Simulation summary

Q: What does DFT-r2SCAN give for NaInAs2O7 in C2/c?
A: The cell volume per atom is 13.4 Å³/atom.
Measurements on NaInAs2O7 (C2/c) find a volume of 13.10 Å³/atom (293 K, diffraction).

Q: What does DFT-r2SCAN give for BiAl(PO4)2 in C2/m?
A: The per-atom electron population of the occupied P(3p) states is 1.1, the band center ε_3p − E$_{VBM}$ of occupied P states is -5.21 eV, the per-atom electron population of the occupied O(2p) states is 5.1 and the band center ε_2p − E$_{VBM}$ of occupied O states is -2.93 eV.

Q: What does DFT-r2SCAN give for MgNi$_{2}$ in Fd-3m (remark: metallic, and in good metals electrons carry most of the heat)?
A: The B/G is 1.94, the speed of longitudinal sound waves is 6.17 km s⁻¹, the S-wave velocity V$_{S}$ is 3.41 km s⁻¹, the Debye velocity is 3.80 km s⁻¹, the Θ$_{D}$ is 484 K and the κ$_{ph}$,min is 1.3 W/(m K).

Task: estimate the DFT-r2SCAN result for Zr$_{2}$TiSi$_{2}$ in P4/mbm.
Answer: largest spin magnetic moment in an atom-centered sphere 0.78 Bohr magnetons and ΔE (lowest non-altermagnetic order minus lowest altermagnetic order) -55 meV per magnetic atom